Computed values

| formula | symmetry | case | expt. | method | remark | result |
|---|---|---|---|---|---|---|
| ordered MnSe0.5Te0.5 | - | two-dimensional (2D) nanosheet | - | PBE | - | magnetic moment 0.70 Bohr magnetons per atom |
| tetragonal CuNi3 | I4/mmm | +3% [110] uniaxial strain, lateral dimensions fixed | - | SevenNet-l3i5 (machine-learned potential) | - | energy relative to the unstrained structure 9.381 meV per atom; σ_uniaxial (tensile > 0) 8.698 GPa |
| monoclinic Ga3P2N | Cc | +2% uniaxial deformation along [100] | - | PBEsol | - | harmonic mean of the directional hole effective masses 0.241 m0; energy relative to the unstrained structure 3.369 meV per atom; σ_uniaxial (tensile > 0) 3.285 GPa |
| spinel CdCr2S4 | Fd-3m | spins alternating (001) planes | CdCr2S4 (normal cubic spinel, Fd-3m): ordered moment = 3 μB (single crystal, for Cr, 2 K, SQUID magnetometry) | PBEsol+U | - | highest spin magnetic moment among all atomic sites 3.087 μ_B |
| monoclinic ordered W0.75Mo0.25S0.75Se1.25 | Cm | biaxially strained by -0.8% in the (100) plane | - | GFN1-xTB (tight binding) | - | volume 18.0 Å3/atom |
| tetragonal SnFe4Ti2C | P4/mmm | at p = 12 GPa | - | LDA (VWN) | doubtful | average DOS within approximately ±0.2 eV of the Fermi level 0.292 states/eV per atom |
| NiAs-type MoN | P63/mmc | - | - | vdW-DF-cx | - | average DOS within approximately ±0.2 eV of the Fermi level 0.478 states/eV per atom; avg. Fermi velocity v_F 6.831 10⁵ m/s |
| tetragonal Ni7FeMn6 | P4/mmm | biaxially strained by -3% in the (001) plane | - | PBE | - | magnetic moment 2.13 Bohr magnetons per atom |
| tetragonal Mg2Li2CS | P4mm | - | - | HSE06@PBE | - | calculated minimum direct band gap 2.072 eV |
| tetragonal Bi6YNa | P4/mmm | biaxially strained by -1% in the (001) plane | - | PBEsol | - | volume 28.9 Å3/atom |
| rhombohedral ordered InTe0.5Se0.5 | R3m | - | - | PBE+D3(BJ) | - | lowest optical phonon frequency at Γ (imaginary shown as negative) 34.34 cm⁻¹ |
| Ga6AlN3As4 | R3m | - | - | PET-OMat-S (machine-learned potential) | - | lowest optical phonon frequency at Γ (imaginary shown as negative) 35.81 cm⁻¹ |
| rhombohedral VKTe2 | R3m | - | - | PBEsol | - | formation energy per atom -0.55 eV/atom |
| Sc2InAlO6 | R3 | - | - | PBE | - | calculated band gap E_g 4.13 eV |
| monoclinic Sn2Cu3Ag3 | Pm | +3% biaxial strain in (001), no Poisson relaxation | - | MACE-MPA-0 (machine-learned potential) | - | energy relative to the unstrained structure 14.65 meV per atom; mean in-plane normal stress in the tension-positive convention 4.154 GPa |
| rhombohedral NbZrBSi | R3m | - | - | PBE | - | formation energy per atom -0.51 eV/atom |
| tetragonal ZnAu2SiS4 | I-42m | at p = 6 GPa | - | PBEsol | - | electron effective mass 0.11 m0 |
| 3C-gallium(III) phosphide | - | - | smallest direct gap = 2.78 eV (E0 end point of the alloy series) | PBE0 | - | calculated minimum direct band gap 3.345 eV |
| rhombohedral HgCsAs3O6 | R3 | biaxially strained by +2% in the (0001) plane | - | r2SCAN | - | out-of-plane strain normal to (0001) -0.724 % |
| NaCl-type sodium iodide | - | - | electronic permittivity = 2.96 (squared refractive index extrapolated from visible to infinite wavelength), refractive index = 1.85 (emission peak 415 nm) | LDA | - | one-third of the trace of the high-frequency dielectric tensor 3.640; n_∞ (orientational average) 1.908; birefringence (n_e − n_o) 0.000 |
| spinel cadmium selenochromite | - | +2% uniaxial deformation along [111] | unstrained CdCr2Se4 (Fd-3m): band gap = 1.3 eV (300 K) | RPBE | - | calculated band gap E_g 0.44 eV |
| trigonal FeVC | P3m1 | +1.6% uniaxial deformation along [0001] | - | PBEsol | - | mean strain normal to the load axis -0.412 % |
| Ga4SeS3 | P3m1 | +1.6% biaxial strain in the (0001) plane, other dimensions held | - | PBE+D3 | - | electron effective mass 0.17 m0 |
| cubic ordered Mg2Sn0.5Si0.5O4 | F-43m | - | - | PBEsol | - | lattice constant a 8.355 angstrom; mass density 4.236 g/cc; mean distance to the closest neighbouring atom 1.873 angstrom |
| trigonal dicalcium nitride hydride | P-3m1 | sheared by +1.5% between the [11-20] and [1-100] axes | - | PET-OMAD-S (machine-learned potential) | - | energy relative to the unstrained structure 0.437 meV per atom; shear stress component 0.623 GPa |
| orthorhombic FeCo | Cmmm | +4.5% uniaxial deformation along [100] | - | MEAM (force field) | - | energy relative to the unstrained structure 6.170 meV per atom; σ_uniaxial (tensile > 0) 3.639 GPa |
| monoclinic SnRu2SeS2 | Pc | +1% uniaxial deformation along [010] | - | PBEsol | - | energy relative to the unstrained structure 1.296 meV per atom; σ_uniaxial (tensile > 0) 2.489 GPa |
| orthorhombic Ni3PtSi4 | Pmc21 | biaxially strained by -3% in the (001) plane | - | PBE | - | lattice constant a 3.307 angstrom; cell length b 11.19 angstrom; unit-cell parameter c 5.457 angstrom; mass density 7.955 g/cc; mean distance to the closest neighbouring atom 2.299 angstrom; distance from platinum to the closest atom in its first coordination shell 2.380 angstrom |
| tetragonal NiFe2 | I4/mmm | biaxially strained by -1.6% in the (001) plane | - | PBE | - | average DOS within approximately ±0.2 eV of the Fermi level 0.781 states/eV per atom; avg. Fermi velocity v_F 3.707 10⁵ m/s; DOS spin polarization near E_F -29.75 %; highest spin magnetic moment among all atomic sites 2.475 μ_B; energy relative to the unstrained structure 5.138 meV per atom; mean in-plane normal stress in the tension-positive convention -4.303 GPa |
| tetragonal AlLaS3 | I-4m2 | - | - | PET-OMat-S+D3(BJ) (machine-learned potential) | - | formation energy per atom -1.58 eV/atom |
| Ge2Sn3SiN8 | Pm | - | - | r2SCAN | - | electron effective mass 0.21 m0 |
| tetragonal In2LuLaO6 | I-42m | - | - | PBEsol | - | volume 13.3 Å3/atom |